DFT results

Calculations on half-Heusler LiCdP (space group F-43m) with DFT-r2SCAN yield a static relative permittivity of 16.5.
Calculations on K3BAs2 (space group R-3c) with r²SCAN+rVV10 yield an E_f of -0.47 eV per atom.
Calculations on YNiSb2 (space group P4/nmm) with r²SCAN+rVV10 yield an E_f of -0.77 eV per atom.
With DFT-r2SCAN, we obtain for strontium chlorofluoride (SrClF) (space group Pnma) a density of 4.03 g cm⁻³, an E_hull (compound itself excluded from the hull) of 40 meV per atom and an atomisation energy per atom of 4.89 eV per atom.
Calculations on Li9Cd5Sn2As6 (space group P-4m2) with a learned potential, on a structure that the potential relaxed and DFT didn't yield a volume after relaxation with a machine-learning interatomic potential instead of DFT of 20.10 A^3/atom, a MLFF formation energy E_form of the MLFF-optimised structure without DFT re-optimisation of -0.517 eV per atom and a machine-learned force field energy above the hull of competing phases (MLFF-optimised geometry, not optimised by DFT) of 52 meV per atom.
Calculations on defect chalcopyrite CdAl2S4 (space group I-4) with DFT-r2SCAN yield a highest Γ-point phonon frequency without LO–TO splitting of 449 cm^-1, a position of the strongest Raman peak between 120 and 400 cm⁻¹ of 212 cm^-1, a Raman scattering efficiency of the strongest peak in the 120–400 cm⁻¹ range of 630.1 10⁻⁹ per cm and steradian, a combined scattering efficiency of all Raman peaks from 120 to 400 cm⁻¹ (longitudinal optical phonons omitted) of 715.2 10⁻⁹ per cm and steradian and a Raman area ratio A_peak/A_total (strongest peak within 120–400 cm⁻¹ over full spectrum) of 72 %. In the lab, CdAl2S4 (I-4) shows a highest zone-centre phonon of 446.9 cm⁻¹ (single crystal, Raman scattering at room temperature).
With DFT-r2SCAN, we obtain for Mo5GeB2 (space group I4/mcm) a TDDFT absorption depth at 30.4 nm of 7.5 nm, a TDDFT absorption depth at 58.4 nm of 6.8 nm, a reflectivity at 30.4 nm (TDDFT) of 2.48 % and a reflectivity at 58.4 nm (TDDFT) of 35.7 %.
With DFT-PBEsol, we obtain for MgAl (space group P4/nmm) a ρ(300 K) of 4.7 micro-ohm cm. When MgAl (phase not stated) is measured, the resistivity is 38 μΩ cm.
With r²SCAN, from the optical spectrum, we obtain for Tl3O2 (space group P-3m1) (wavelength: 633, thickness: 10) a ħω_p (Drude) of 3.12 eV.
With DFT-r2SCAN, we obtain for Ba2LaTaO6 (space group C2/m) a net magnetic moment μ of 0.00 μ_B/atom.
With DFT-r2SCAN, we obtain for lithium cadmium vanadate (LiCdVO4) (space group Pc) a volume per atom of 14.3 A^3/atom.
With DFT-r2SCAN, we obtain for CaMgSn (space group Pnma) a density of 3.76 g cm⁻³, an E_hull (compound itself excluded from the hull) of -89 meV per atom, an atomisation energy per atom of 3.00 eV per atom and a Fermi-level density of states of 0.04 per eV per atom.
With DFT-PBEsol, we obtain for Y2NbRu3 (space group Cmmm) a density of 8.94 g cm⁻³ and a Fermi-level density of states of 0.33 per eV per atom.
Calculations on trigonal lithium hexafluorozirconate with r²SCAN, Reuss's bound at 300 K yield a BR (300 K, r2SCAN) of 56.8 GPa.
With DFT-PBEsol, we obtain for HfMoTc2 (space group Fm-3m) a density of 12.48 g cm⁻³ and a Fermi-level density of states of 0.38 per eV per atom.
With DFT-HSE06, we obtain for BaSrCaMoO6 (space group F-43m) a net magnetic moment μ of 0.00 μ_B/atom.
Calculations on GaGeP (space group Pmn21) with DFT-r2SCAN yield a net magnetic moment μ of 0.00 μ_B/atom.
With DFT-r2SCAN, we obtain for BaSrPt (space group Pnma) a net magnetic moment μ of 0.00 μ_B/atom.
Calculations on Li2MgSiS4 (space group I-42m) with DFT-r2SCAN yield a density of 2.02 g cm⁻³, an E_hull (compound itself excluded from the hull) of 14 meV per atom and an atomisation energy per atom of 4.00 eV per atom.
With DFT (LDA), we obtain for Nb2CoGa8 (space group P4/mmm) a density of 8.19 g cm⁻³ and a Fermi-level density of states of 0.56 per eV per atom.
Calculations on Sr2TiGeO6 (space group Fm-3m) with DFT-r2SCAN yield a volume per atom of 11.4 A^3/atom.
With HSE06, of the electrons alone, at long wavelengths, we obtain for YAuO2 (space group R-3m) a birefringence magnitude of 0.111 and a refr. index of 2.176.
With a calculation of effective masses (r²SCAN on HSE06's structure, without spin-orbit coupling), we obtain for silver copper sulfide (AgCuS) (space group Cmcm) a minimum eigenvalue of the hole effective-mass tensor of 0.26 mₑ, a highest hole effective mass in any crystal direction of 2.16 mₑ, a VB1–VB2 splitting at the VBM of 0.22 eV, a smallest vertical gap to the next band up among states near the conduction band edge of 0.81 eV, a closest approach in energy of the top valence band to the next lower band around the VBM of 0.08 eV and an absolute CBM offset between spin channels of 0.00 eV.
With DFT-PBEsol, we obtain for Ta2Cd6SnC (space group R-3m) a volume per atom of 19.2 A^3/atom.
Calculations on nickel ditelluride (NiTe2) (space group Pa-3) with DFT-PBEsol yield a volume per atom of 20.9 A^3/atom. Experiment gives NiTe2 (P-3m1) a volume of 22.94 Å³/atom (diffraction).
With DFT-HSE06, we obtain for rhombohedral BTO an E_f of -3.23 eV per atom. When BaTiO3 (P4mm) is measured, the formation enthalpy is -1660 kJ/mol (298 K, Barin's thermochemical tables).
Calculations on anti-K2NiF4-type Sr4P2O with a fit to the RPA's screening (on r²SCAN's bands) yield a range-separation parameter of 1.21 Å⁻¹.
Calculations on barium cyanamide (BaCN2) (space group R-3m) with DFT-PBEsol yield a volume per atom of 19.9 A^3/atom.
Calculations on cadmium telluride (CdTe) (space group P6422) with r²SCAN+rVV10 yield a density of 6.47 g cm⁻³, an E_hull (compound itself excluded from the hull) of 72 meV per atom and an atomisation energy per atom of 2.36 eV per atom. Experiment gives CdTe (cubic, F-43m) a density of 5.86 g/cm³. Experiment gives CdTe (β, F-43m) a cohesive energy of 2.08 eV per atom (298 K).
Calculations on CaBe2(PO4)2 (space group P21/c) with DFT-r2SCAN yield a net magnetic moment μ of 0.00 μ_B/atom.
With DFT-r2SCAN, we obtain for LiIn2 (space group Cmcm) an E_f of -0.26 eV per atom.
Calculations on chalcopyrite zinc silicon nitride with r²SCAN+rVV10 yield a volume per atom of 10.2 A^3/atom.